When unstrained BAs (zinc blende, F-43m) is measured, the smallest direct gap is 4.12 eV (300 K, spectroscopic ellipsometry). When cubic BAs (space group F-43m) (+2.4% biaxial strain in the (111) plane) is calculated with GW (G0W0@PBEsol), the theoretical minimum direct band gap is 3.762 eV.
In experiments on InP (P63mc), the band gap is 1.42 eV (nanostructure, 300 K, photoluminescence). When WZ indium phosphide is calculated with PBEsol, the theoretical minimum direct band gap is 0.634 eV.
When Cs₂GeH₆ (space group Fm3̄m) is calculated with HSE06@PBE, the theoretical minimum direct band gap is 2.922 eV.
When BeZnS₂ (space group P4̄m2) (-1.2% [001] uniaxial strain) is calculated with LDA (VWN), the theoretical minimum direct band gap is 2.979 eV.
When half-Heusler TiNiSn (space group F-43m) (at 5 GPa) is calculated with GW (G0W0@PBE), the theoretical minimum direct band gap is 1.681 eV.
When ScGaAlN₃ (space group P3m1) (in the ScInAlN₃ lattice) is calculated with HSEsol, the theoretical minimum direct band gap is 3.155 eV.
In the lab, CdGa2Se4 (I-4) shows a smallest direct gap of 2.32 eV (thiogallate, 300 K, allowed transition, optical). When defect chalcopyrite cadmium gallium selenide is calculated with PBEsol, the theoretical minimum direct band gap is 1.357 eV.
When Cd₂BeSeTe₂ (space group I4̄m2) is calculated with WC, the theoretical minimum direct band gap is 0.924 eV.
When hexagonal lanthanum oxysulfide ((0001)-plane biaxial strain: +4.5%, cell clamped out of plane) is calculated with r²SCAN, the theoretical minimum direct band gap is 3.491 eV.
Experimentally, unstrained ZnS (β, F-43m) has a band gap of 3.6 eV (0 K). We ran LDA on zinc-blende ZnS (space group F-43m) (+4.5% shear strain between [001] and [110]) and found that its theoretical minimum direct band gap is 1.905 eV.
We ran HSE06 on KNa₂CuO₂ (space group I4mm) (at a pressure of 12 GPa) and found that its theoretical minimum direct band gap is 3.926 eV.
As measured, SnS2 (P-3m1) has a smallest direct gap of 2.88 eV (CdI2 type, single crystal, forbidden direct transitions, optical absorption). We ran LDA on 2H-tin disulfide (space group P3̄m1) and found that its theoretical minimum direct band gap is 1.605 eV.
Experimentally, BN (hexagonal (layered), P63/mmc) has a smallest direct gap of 6.42 eV (film, 300 K, photocurrent excitation spectroscopy). We ran GW (G0W0@PBE) on BN (space group F-43m) (-3% uniaxial strain along [110]) and found that its theoretical minimum direct band gap is 10.53 eV.
When antifluorite lithium selenide (at a pressure of 8 GPa) is calculated with GW (G0W0@PBEsol), the theoretical minimum direct band gap is 5.748 eV.
Experimentally, PdO (P42/mmc) at ambient pressure has an optical gap of 0.6 eV (298 K, diffuse reflectance). When tetragonal PdO (space group P42/mmc) (at 15 GPa) is calculated with HSE06, the theoretical minimum direct band gap is 0.953 eV.
When NaInSe₂ (space group R3̄m) (at a pressure of 1 GPa) is calculated with r²SCAN, the theoretical minimum direct band gap is 1.794 eV.
When BP (F-43m) is measured, the smallest direct gap is 4.25 eV (film, photo- and electroreflectance). We ran PBE0@PBE on wurtzite boron phosphide (biaxial ε∥ = +0.8%, (112̄0) plane) and found that its theoretical minimum direct band gap is 4.177 eV.
In experiments on CdTe (β, F-43m) at ambient pressure, the band gap is 1.44 eV (300 K). When sphalerite-type cadmium telluride (at a pressure of 8 GPa) is calculated with PBE, the theoretical minimum direct band gap is 1.030 eV.
Measurements on unstrained AlN (2H, P63mc) find a band gap of 6.2 eV (300 K). When 2H-aluminum nitride (biaxial ε∥ = -0.75%, (0001) plane) is calculated with HSE06@PBE, the theoretical minimum direct band gap is 5.704 eV.
We ran LDA on AlBPSb (space group P3m1) (+2.4% uniaxial strain along [0001], other dimensions held) and found that its theoretical minimum direct band gap is 1.220 eV.
Experimentally, unstrained SrSe (NaCl structure, Fm-3m) has a smallest direct gap of 4.47 eV (2 K, at X). When rock-salt strontium selenide (space group Fm3̄m) (+0.75% [001] uniaxial strain) is calculated with HSE06, the theoretical minimum direct band gap is 3.677 eV.
As measured, Cd0.5Zn0.5S0.5Se0.5 (wurtzite, P63mc) has a band gap of 2.45 eV (film, 300 K, optical transmission). When CdZnSSe (space group P3m1) is calculated with PBEsol, the theoretical minimum direct band gap is 1.118 eV.
We ran GW (G0W0@PBE) on antifluorite potassium selenide and found that its theoretical minimum direct band gap is 3.952 eV.
Measurements on ZnSe0.5Te0.5 (alloy, F-43m) find a band gap of 2.12 eV. We ran PBE0 on Zn₂SeTe (space group P4̄m2) and found that its theoretical minimum direct band gap is 2.392 eV.
When Sr2Si (space group Pnma) is calculated with PBEsol+D3(BJ), the theoretical minimum direct band gap is 0.266 eV.
When ZnSe (F-43m) is measured, the band gap is 2.7 eV (bulk). When zinc-blende ZnSe (space group F4̄3m) is calculated with revPBE, the theoretical minimum direct band gap is 1.472 eV.
When AlB₂P₂As (space group I4̄m2) (+1% [001] uniaxial strain) is calculated with LDA, the theoretical minimum direct band gap is 0.664 eV.
We ran WC on cubic perovskite CsCdF3 (space group Pm-3m) and found that its theoretical minimum direct band gap is 4.467 eV.
In the lab, AlP (F-43m) shows a smallest direct gap of 3.62 eV (zincblende, 298 K). We ran B3LYP on zinc-blende AlP (space group F-43m) and found that its theoretical minimum direct band gap is 4.633 eV.
We ran LAK on KYO₂ (space group R3̄m) and found that its theoretical minimum direct band gap is 4.857 eV.
Measurements on SnTe (NaCl type, Fm-3m) at ambient pressure find a band gap of 0.18 eV (300 K). When β-tin telluride (at a pressure of 3 GPa) is calculated with r2SCAN+SOC, the theoretical minimum direct band gap is 0.253 eV.
We ran LDA on wurtzite SiGe and found that its theoretical minimum direct band gap is 0.593 eV.